First-principles data

When hexagonal TcBe3 (space group P6_3/mmc, #194) is calculated with DFT (r2SCAN), the density ρ is 5.44 g/cm³, the E_compound − E_competing phases is 127 meV atom⁻¹, the cohesive energy (E_coh) is 4.62 eV/atom and the D(E_F) is 0.38 per eV per atom. We ran hybrid DFT (HSE06) on triclinic Tl2V4O10(TeO3) (space group P1, #1) and found that its theoretical VBM–CBM gap is 2.76 eV. In experiments on AgI (P63mc), the highest zone-centre phonon is 112 cm⁻¹ (nanostructure, Raman scattering). We ran DFT (r2SCAN) on monoclinic silver iodide (space group Cm, #8) (remark: without LO-TO splitting) and found that its ω_max(Γ) is 140 cm⁻¹. We ran DFT (r2SCAN) on PtSeS (space group P3m1) and found that its atomic volume is 21.6 A^3/atom. When hexagonal LiMo2B6 (space group P6/mmm, #191) is calculated with DFT (r2SCAN), the net spin moment is 0.00 μ_B/atom. We ran DFT (r2SCAN) on cubic YMgRh4 (space group F-43m, #216) and found that its net spin moment is 0.00 μ_B/atom. When orthorhombic Pt3SeSBr2 (space group Imm2, #44) is calculated with DFT (r2SCAN), the formation energy per atom is -0.41 eV/atom. When LuScRu2 (space group Fm-3m) is calculated with DFT (r2SCAN), the atomic volume is 17.2 A^3/atom. When monoclinic MgZrTa2O8 (space group C2/c, #15) is calculated with DFT (r2SCAN), the density ρ is 7.28 g/cm³, the E_compound − E_competing phases is 1 meV atom⁻¹ and the cohesive energy (E_coh) is 7.13 eV/atom. When tetragonal LaAgBi2 (space group P4/nmm, #129) is calculated with r2SCAN+rVV10, from the Fermi surface, the average plasma frequency is 4.46 eV. When triclinic Tl9SbTe3S3 (space group P1, #1) is calculated with r2SCAN, of the electrons alone, at long wavelengths, the birefringence Δn is 0.078 and the RI is 3.698. We ran r2SCAN+rVV10 on trigonal SnSbTe4 (space group P-3m1, #164) and found that its formation energy per atom is -0.12 eV/atom. When tetragonal Li2MgPb3 (space group P4/mmm, #123) (wavelength: 413, thickness: 10) is calculated with r2SCAN, from the optical spectrum, the intraband plasma frequency is 8.30 eV. When LuSBr (space group Pbcn) is calculated with r2SCAN+D4, the net spin moment is 0.00 μ_B/atom. We ran DFT (r2SCAN) on tetragonal KCuMnS2 (space group I-4m2, #119) and found that its atomic volume is 20.4 A^3/atom. We ran vdW-DF-cx on Nb2Sb3S5 (space group P-6m2) and found that its density ρ is 5.52 g/cm³ and its D(E_F) is 0.365 per eV per atom. We ran phonons alone in PBEsol, at 300 K on hexagonal ordered CeGe0.5Si1.5 (space group P-6m2, #187) and found that its electronic mean free path ℓ at room temperature is 6.2 nm. When LiSn (space group I213) is calculated with isotropic Eliashberg theory in r2SCAN, the T_c obtained from the isotropic Eliashberg equations with the r²SCAN functional is 2.3 K. We ran G0W0@r2SCAN on rhombohedral K3Au3P2 (space group R-3m, #166) and found that its theoretical minimum direct gap minus fundamental gap from G0W0, excluding exciton binding is 0.03 eV. When monoclinic Tl4GeS4 (space group Cc, #9) is calculated with r2SCAN+rVV10, the net spin moment is 0.00 μ_B/atom. In the lab, V2O5 (Pmmn) shows a cohesive energy of 5.6292 eV per atom (0 K). In the lab, V2O5 (rhombic, Pmmn) shows a density of 3.357 g/cm³ (291 K). We ran r2SCAN+rVV10 on orthorhombic vanadium pentoxide (space group Pnma, #62) and found that its density ρ is 4.25 g/cm³ and its cohesive energy (E_coh) is 5.92 eV/atom. When LiCaAs (space group Pnma) is calculated with HSE06+D3, the atomic volume is 18.9 A^3/atom. When LiScCoSn (space group F-43m) is calculated with DFT (r2SCAN), the density ρ is 5.97 g/cm³, the cohesive energy (E_coh) is 3.80 eV/atom and the D(E_F) is 0.656 per eV per atom. We ran r2SCAN+rVV10 on orthorhombic vanadyl hydroxide (space group Amm2, #38) and found that its atomic volume is 8.3 A^3/atom.